formula & symmetry & system & functional & remark & result & experiment \\
\hline
LuNbS6 & - & sheet, +1.5% uniaxial strain in its plane, at right angles to a shortest lattice vector & PBEsol & - & lattice constant a 3.431 Å; lattice constant b 5.119 Å; mean distance to the nearest neighbour 2.308 Å; height between the outermost atoms 6.102 Å; shortest distance from Nb to its first shell of neighbours 2.488 Å; longest distance from Nb to its first shell of neighbours 2.667 Å & - \\
orthorhombic TiHfO₄ & Pmmm, orthorhombic & uniaxial strain ε = +1.5% along [010] & PBE & - & hole mass (harmonic mean over directions) 2.578 m_e; energy relative to the unstrained cell 2.856 meV/atom; uniaxial stress, positive in tension 5.458 GPa & - \\
Fe2Ni & P-3m1 & - & PBEsol & - & net moment 1.91 μB/atom & - \\
L11 CuNi & - & - & PBEsol & - & mean Fermi velocity 3.330 10⁵ m/s; largest spin moment on one atom 0.000 μB & - \\
orthorhombic BiBa₂ScO₆ & Cmmm, orthorhombic & cell parameters taken from ScPb₂BiO₆ & HSE06 & - & calculated smallest direct gap 0.683 eV & - \\
CuPt-ordered In₂SbAs & - & - & PBE & - & density of states within about 0.2 eV of the Fermi level 0.036 states/eV per atom; energy relative to the I-42d structure 14.80 meV/atom & - \\
trigonal GaIn₃Se₄ & P3m1, trigonal & - & SevenNet-l3i5+D3(BJ) (machine-learned potential) & - & bulk modulus 28 GPa & - \\
L12 Fe3Pd & Pm-3m & at 3 GPa, started as P4/mmm & LAK & doubtful: it includes the strain energy of another functional's geometry & enthalpy relative to the Pm-3m structure 0.02 meV/atom & - \\
InLi3Se2 & Cmme & - & rSCAN & doubtful: it includes the strain energy of another functional's geometry & energy of formation -0.80 eV/atom & - \\
triclinic Al₃Ga₅N₈ & P1, triclinic & - & PBEsol & - & volume 11.0 Å³/atom & - \\
orthorhombic Ag₂O₃ & Fdd2, orthorhombic & uniaxial strain ε = -1.5% along [001] & PBEsol & - & lattice constant a 10.48 Å; lattice constant b 12.89 Å; lattice constant c 3.628 Å; density 7.151 g/cm³; mean distance to the nearest neighbour 1.978 Å; shortest distance from Ag to its first shell of neighbours 1.956 Å & Ag2O3 (Fdd2): a = 10.49, b = 12.869, c = 3.664 Å (diffraction, on the paper's own axes); unstrained Ag2O3 (Fdd2): density 7.084 g/cm³ \\
tetragonal SnZrSr₂O₆ & I4/m, tetragonal & 2.5 GPa & PET-OMat-S (machine-learned potential) & - & volume 13.7 Å³/atom & - \\
tetragonal YSi₂NbO₈ & I4̄, tetragonal & - & GW (G0W0@PBE) & - & calculated smallest direct gap 4.511 eV & - \\
cubic Bi₂Zn₃ & Pn3̄m, cubic & 1.5 GPa & PBEsol & - & volume 25.9 Å³/atom & - \\
hexagonal InTe & P6₃/mmc, hexagonal & - & PBE+D3(BJ) & - & volume 35.4 Å³/atom & InTe (Fm-3m): volume 29.22 Å³/atom (diffraction) \\
β-Si₃N₄ & - & (112̄0) biaxial strain, ε_∥ = +2.25%, ε_⊥ = 0 & SCAN & - & calculated band gap 4.56 eV & unstrained Si3N4 (amorphous): band gap 5.0 eV (approximate value) \\